Hf3CN2 (P2/m) by PET-OMAD-S (machine-learned potential) -> volume 11.6 Å³ per atom
ZrSnS<sub>2</sub>Se<sub>2</sub> (P-3m1, No. 164) by PBE+D3(BJ) -> volume 23.3 Å³ per atom
CaIrO3-type MgGeO<sub>3</sub> by PBEsol -> volume 9.2 Å³ per atom [lab value: MgGeO3 (C2/c): volume 10.88 Å³/atom (293 K, diffraction)]
ilmenite-type LiNbO<sub>3</sub> (R-3, No. 148), -1.2% biaxial strain parallel to (0001) by r²SCAN+D3(BJ) -> volume 10.7 Å³ per atom [lab value: unstrained LiNbO3 (R-3): volume 11.26 Å³/atom (diffraction)]
Ge<sub>2</sub>In<sub>2</sub>O<sub>5</sub> (P-3m1, No. 164) by r²SCAN+rVV10 -> volume 13.3 Å³ per atom
alpha-cristobalite GeO<sub>2</sub> (P4<sub>1</sub>2<sub>1</sub>2, No. 92) by MACE-MPA-0 (machine-learned potential) -> volume 16.1 Å³ per atom [lab value: GeO2 (P42/mnm): volume 9.22 Å³/atom (diffraction)]
VWO<sub>4</sub> (Cmmm, No. 65) by PBEsol (remark: not the ground state) -> volume 10.4 Å³ per atom
Y3Fe3Co10C2 (P6/mmm) by PBE -> volume 12.8 Å³ per atom